{"formula": "RuTi₂C₂N", "sg": "P3̄m1, No. 164", "xc": "r2SCAN", "lowest zone-centre optic mode frequency (negative when imaginary) [cm-1]": -56.07}
{"formula": "CaGe", "sg": "Cmcm, No. 63", "xc": "PBEsol", "mass density [g/cc]": 3.894, "nearest-neighbor distance averaged over all atoms [Å]": 2.823, "a-axis lattice constant [Å]": 4.496, "lattice parameter b [Å]": 10.75, "c-axis lattice parameter [Å]": 3.978, "average nearest-neighbor distance at the 2-coordinate Ge site [Å]": 2.573, "lab value": "a = 4.57, b = 10.832, c = 3.998 Å (single crystal, 200 K, single-crystal X-ray diffraction, on the paper's own axes)"}
{"formula": "hexagonal zinc monosulfide", "case": "(112̄0) biaxial strain, ε = -2%", "xc": "r2SCAN", "electron effective mass [mₑ]": 0.21, "lab value": "unstrained ZnS (P63mc): electron mass 0.28 m_e (experimental value quoted from Madelung's 1992 compilation)"}
{"formula": "lunar caustic (AgNO₃)", "sg": "R3̄c, No. 167", "case": "with the lattice vectors of NaNO₃", "xc": "r2SCAN", "nearest-neighbor distance averaged over all atoms [Å]": 1.483, "average nearest-neighbor distance at the 6-coordinate Ag site [Å]": 2.363}
{"formula": "beryllium (Be)", "sg": "P6₃/mmc, No. 194", "xc": "AM05", "density of states within about 0.2 eV of the Fermi energy [states/eV per atom]": 0.068}
{"formula": "ordered Sc₀.₅Al₀.₅N", "sg": "P3m1, No. 156", "xc": "r2SCAN", "mh* (harmonic average over directions) [mₑ]": 2.793}
{"formula": "L12 AuCu₃", "case": "at a pressure of 8 GPa", "xc": "PBEsol", "volume [Å^3/atom]": 12.3, "lab value": "AuCu3 (Pm-3m) at ambient pressure: volume 13.08 Å³/atom (diffraction)"}
{"formula": "YCu", "sg": "R-3m", "xc": "PBE", "volume [Å^3/atom]": 21.1}
{"formula": "Zr2HfN3", "sg": "P-3m1", "xc": "r2SCAN", "basal-plane ρλ [10⁻¹⁶ Ω m²]": 7.079, "product of resistivity and electron mean free path along the c direction [10⁻¹⁶ Ω m²]": 8.092, "Poisson's ratio νH in the Hill approximation": 0.248, "polycrystalline longitudinal sound velocity [km s⁻¹]": 7.187, "transverse sound velocity vt of the polycrystalline aggregate [km s⁻¹]": 4.162, "Debye temperature (elastic) [K]": 602.3}
{"formula": "gallium monophosphide (GaP)", "xc": "vdW-DF2", "mh* (harmonic average over directions) [mₑ]": 0.208, "lab value": "hole mass 0.5 m_e (zincblende, 300 K)"}
{"formula": "Mo₃Cu", "sg": "Pm3̄m, No. 221", "xc": "PET-OMAD-S (machine-learned potential)", "bulk modulus [GPa]": 232}
{"formula": "MgAgSb", "sg": "F-43m", "xc": "LDA", "volume [Å^3/atom]": 21.9, "lab value": "MgAgSb (I-4c2): volume 22.27 Å³/atom (diffraction)"}